According to r2SCAN+rVV10, Sn4Se3Te (Pm, No. 6) has an orientationally averaged effective hole mass (harmonic average) of 0.329 mₑ.

At the LDA level, Ti3WSi8 (Amm2, No. 38) (remark: doubtful: it includes the strain energy of another functional's geometry) shows a ΔH_f of -0.37 eV atom⁻¹.

According to PBEsol+SOC, LiIn (R-3m) (remark: doubtful) has an average Fermi velocity of 8.303 10⁵ m/s.

According to PBEsol, ZnSiN2 (P-6m2, No. 187) (remark: doubtful) has an electronic density of states near the Fermi level (within about 0.2 eV) of 0.107 states/eV per atom.

According to PBE, Sn4SiGe5 (Imm2, No. 44) (+3% uniaxial deformation along [010], cell otherwise fixed) has an electronic density of states near the Fermi level (within about 0.2 eV) of 0.123 states/eV per atom, a total energy per atom referenced to zero strain of 6.717 meV per atom and an applied uniaxial stress (σ > 0 for tension) of 2.426 GPa.

At the rev-vdW-DF2 level, Pb3SnO4 (Pm, No. 6) (biaxially strained by +2% in the (001) plane) (remark: doubtful) shows an orientationally averaged effective hole mass (harmonic average) of 1.049 mₑ.

At the PBE level, Lu2CrAl8 (P4/mmm, No. 123) shows a length of lattice vector a of 4.214 Å and a unit-cell parameter c of 11.28 Å.

At the PBE level, Ti2TaNbO8 (C2/m, No. 12) shows a cell volume per atom of 11.4 Å³/atom.

According to HSEsol, a 2D sheet of Sn2SeS has a calculated bandgap energy of 1.50 eV.

According to PBEsol, Ru3Rh2Al5 (P4/mmm, No. 123) (biaxially strained by +1% in the (100) plane) has a total energy per atom referenced to zero strain of 3.069 meV per atom and an average of the two in-plane principal stresses (tension taken as positive) of 3.700 GPa.

According to optB88-vdW, NbCd (Pmma, No. 51) (biaxially strained by +1% in the (001) plane) has a calculated bandgap energy of 0.00 eV.

At the PBE level, CdZnTe2 (P3m1, No. 156) shows a cell volume per atom of 33.3 Å³/atom.

At the PBE level, CuAg2TeS3Cl (Cm, No. 8) shows a cell volume per atom of 23.9 Å³/atom.

At the PET-OMat-S (machine-learned potential) level, L10 FePt (P4/mmm, No. 123) shows a ΔH_f of -0.23 eV atom⁻¹. In experiments on it, the formation enthalpy is -45.9 kJ/mol (give or take 0.02).

At the SevenNet-l3i5 (machine-learned potential) level, Pb2AlNbO6 (Pmm2, No. 25) (remark: without LO-TO splitting) shows a highest optical phonon frequency at Γ of 678 cm-1.

According to PBE, Cu2InAlO4 (P-3m1, No. 164) (+2.4% [1-100] uniaxial strain) has a total energy per atom referenced to zero strain of 2.822 meV per atom and an applied uniaxial stress (σ > 0 for tension) of 3.060 GPa.

According to PBE, HfTiN2 (P4/mmm, No. 123) has a cell volume per atom of 10.8 Å³/atom.

At the HSE06 level, a sheet of Ga2TeSe (+3% uniaxial strain along a shortest lattice vector) (remark: doubtful) shows a VBM depth below vacuum of 6.08 eV.

According to PBE, Sr2HfTiO6 (Amm2, No. 38) has a longest Hf–X distance (X = first-shell neighbor) of 2.083 Å.

At the revPBE level, cubic SrTiO3 (Pm-3m, No. 221) shows an orientationally averaged effective hole mass (harmonic average) of 1.201 mₑ.

At the HSEsol level, PbTiO3 (Amm2) shows a calculated bandgap energy of 3.31 eV.

At the PBE level, WMo6 (Fmmm, No. 69) (biaxially strained by +1.5% in the (001) plane) shows an electronic density of states near the Fermi level (within about 0.2 eV) of 0.562 states/eV per atom.

According to PBEsol, LaScTiBiO6 (Pm, No. 6) has a cell volume per atom of 14.1 Å³/atom.

At the HSEsol level, BaTiO3 (Pm-3m, No. 221) (using the PbTiO3 cell parameters) shows a calculated bandgap energy of 3.17 eV. Experiment gives unstrained BaTiO3 (Pm-3m) a band gap of 3.41 eV (thermal gap from high-temperature equilibrium conductivity (above 600 C), conductivity minimum vs PO2).

According to PW91, rock-salt InN (Fm-3m) has a cell volume per atom of 13.0 Å³/atom. Measurements on InN (P63mc) find a volume of 15.39 Å³/atom (diffraction).

At the PET-OMat-S (machine-learned potential) level, SnWO5 (Pm) shows a cell volume per atom of 14.2 Å³/atom.

At the GFN1-xTB (tight binding) level, hexagonal diamond Sn (P63/mmc, No. 194) shows a K_0 of 58 GPa. In experiments on Sn (β, I41/amd), the bulk modulus is 58.2 GPa (293 K).

According to PW91, ZrSi3O8 (P2/m) has a cell volume per atom of 9.2 Å³/atom.

At the PBE level, a 2D sheet of HfPt3Se8 (+2.4% in-plane biaxial strain) shows a VBM depth below vacuum of 5.66 eV.

At the PBEsol level, NiZn (Pm-3m) (on the lattice of AgZn) (remark: without LO-TO splitting) shows a highest optical phonon frequency at Γ of 122 cm-1.

At the PBE+U level, NaNiTaO4 (P4322, No. 95) shows a magnetic moment per atom of 0.29 μ_B/atom.

According to PBEsol, LiPdSi2 (Cmcm, No. 63) has an electronic density of states near the Fermi level (within about 0.2 eV) of 0.415 states/eV per atom.